Simulation summary

formula & symmetry & case & theory & remark & result & experimental value \\
\hline
zinc tin oxide ZnSn$_3$O$_4$ & I4mm, No. 107 & 2D sheet, 3-layer-thick film & r2SCAN+D3(BJ) & doubtful & CBM depth below vacuum 3.9 eV & - \\
orthorhombic CoTe2 & Pnnm & Cu substituting for Co, 1 in 8 & DFT (LDA) & doubtful: it includes the strain energy of another functional's geometry & substitution energy 0.4 eV & - \\
perovskite potassium trifluoromagnesate & Pm$\bar{3}$m, No. 221 & neutral missing magnesium atom (VMg), supercell of 40 atoms & DFT-PBEsol & - & net spin magnetization integrated over the cell 2 μB; maximum spin magnetic moment on a single atom 0.161 μB & - \\
face-centered cubic elemental lithium & - & - & MACE-MPA-0 (machine-learned potential) & - & K$_0$ 13 GPa & Li (Im-3m): bulk modulus 11.5 GPa (compressibility) \\
C15 HfZn$_2$ & Fd$\bar{3}$m, No. 227 & - & optB88-vdW & - & density of states within about 0.4 eV of the Fermi energy 0.919 states/eV per atom & - \\
CN$_4$Ti$_5$ & Immm, No. 71 & - & DFT-r2SCAN & - & density of states within about 0.2 eV of the Fermi energy 0.372 states/eV per atom & - \\
2H-niobium(IV) selenide & - & neutral oxygen in an interstitial position (O$_\text{i}$), supercell of 24 atoms & r2SCAN+D3(BJ) & - & largest displacement magnitude among host-lattice atoms 0.568 Å & - \\
PdSeTe & P3m1, No. 156 & - & DFT-PBEsol & - & mean atomic volume 21 Å^3/atom & - \\
molybdomenite (lead(II) selenite) & - & - & r2SCAN+rVV10 & doubtful: it includes the strain energy of another functional's geometry & formation energy per atom -1.2 eV atom⁻¹ & formation enthalpy -537.6 kJ/mol (monoclinic, 298 K) \\
Sb$_2$Se$_2$Te & R$\bar{3}$m, No. 166 & 2D sheet, 1-layer-thick film & r2SCAN+D4 & - & valence band maximum below the vacuum level 5.6 eV & - \\
GaAlO3 & R32 & neutral Ga vacancy, 40-atom cell & DFT-PBEsol & - & calculated widest gap in the density of states around E$_F$ 3.746 eV; calculated occupied-unoccupied gap 0.000 eV & GaAlO3 (alloy, R-3c): band gap 6.45 eV (film, XPS energy-loss onset) \\
gallium aluminum nitride GaAlN$_2$ & P3m1, No. 156 & (11$\bar{2}$0) surface plane, 6.3 Å thick & DFT-PBE & - & nearest-neighbor distance averaged over all atoms 1.857 Å; film thickness measured between the outermost atomic centers 4.900 Å; minimum distance between any two atoms 1.785 Å & - \\
CdZn4Te5 & I-4m2 & (100) surface, 4.4 Å film & DFT-PBE & - & calculated E$_g$ (direct) 2.089 eV & - \\
ZrTiN2 & C2/m & (010) surface, 4.7 Å film & DFT-PBEsol & - & surface energy γ 2.9 J/m² & - \\
HO$_2$Sc & Cmc2$_1$, No. 36 & 2D sheet, 2-layer-thick film & PET-MAD-S 1.6+D3(BJ) (machine-learned potential) & - & cleaving energy 0.9 J/m² & - \\
Cu2HfP2 & P-3m1 & (0001) surface, 12.1 Å film & DFT-PBEsol & - & nearest-neighbor distance averaged over all atoms 2.318 Å; film thickness measured between the outermost atomic centers 9.767 Å; minimum distance between any two atoms 2.190 Å & - \\
CNNbTa(11$\bar{2}$0) slab & R3m, No. 160 & 7.8 Å thick & DFT-PBEsol & - & density of states within about 0.2 eV of the Fermi energy 0.419 states/eV per atom & - \\
2H-gallium(III) antimonide(10$\bar{1}$0) slab & - & 7.5 Å thick & DFT (LDA) & - & calculated E$_g$ (direct) 0.629 eV & GaSb (P63mc): band gap 0.84 eV (nanostructure, monochromated valence EELS onset) \\
SiGe5C6 & P31m & P substituting for C (site 2 of 3), 1 in 18 & DFT-r2SCAN & - & substitution energy 2.5 eV & - \\
S$_8$SiSn$_3$ & C2/m, No. 12 & - & PBE+D3(BJ) & - & mean atomic volume 21 Å^3/atom & - \\
HfZrO$_4$ (hafnium zirconate) & Pmmn, No. 59 & (010) surface plane, 3.6 Å thick & HSE06@PBE & - & valence band maximum below the vacuum level 7.4 eV & - \\
SeSnTe & P3m1, No. 156 & 2D sheet, 2-layer-thick film & PBEsol+D3(BJ) & - & density of states within about 0.2 eV of the Fermi energy 0.311 states/eV per atom & - \\
GeS$_2$Sn & - & 2D sheet & HSE06@PBE & - & CBM depth below vacuum 3.7 eV & - \\
orthorhombic tungsten(IV) telluride & - & 2D sheet, 1-layer-thick film & SevenNet-0 (machine-learned potential) & doubtful: it includes the strain energy of another functional's geometry & formation energy per atom -0.2 eV atom⁻¹ & - \\
intermetallic Ca$_2$ZnSn & Amm2, No. 38 & - & DFT-PBE & - & density of states within about 0.2 eV of the Fermi energy 0.607 states/eV per atom; average band velocity magnitude at E$_F$ 4.349 10⁵ m/s & - \\
α-cristobalite-like carbon dioxide(100) slab & - & 8.2 Å thick & DFT-PBE & - & valence band maximum below the vacuum level 9.4 eV & - \\
GeHfSn2O8 & P-4m2 & - & DFT-PBEsol & - & density 3.172 g/cm^3; nearest-neighbor distance averaged over all atoms 1.840 Å; cell length a 6.105 Å; c-axis lattice parameter 8.659 Å; average distance between Hf and its 4 nearest neighbours 1.915 Å; average distance between Sn and its 4 nearest neighbours 1.921 Å & - \\
S$_3$Se$_5$W$_4$ & P3m1, No. 156 & neutral antisite selenium on the tungsten sublattice (SeW) (site 3 of 4), supercell of 36 atoms & PBE+D3(BJ) & - & average outward displacement of the defect's nearest neighbors 0.134 Å; largest displacement magnitude among host-lattice atoms 0.185 Å & - \\
scandium zinc indium oxide ScZnInO$_4$ & R3m, No. 160 & zinc-site lithium (LiZn), 25% Li substitution & DFT-PBE & - & calculated widest gap in the density of states around E$_F$ 2.057 eV; calculated occupied-unoccupied gap 0.000 eV & - \\
CsCl-type ruthenium monoaluminide(110) slab & - & 10.6 Å thick & DFT-PBE & - & surface energy γ 2.3 J/m² & - \\
Pd4Pt2Ge3 & Amm2 & - & PET-OMat-S (machine-learned potential) & - & K$_0$ 160 GPa & - \\
intermetallic NiCuAl(100) slab & Imm2, No. 44 & 5.5 Å thick & DFT-PBE & - & density of states within about 0.2 eV of the Fermi energy 0.550 states/eV per atom & - \\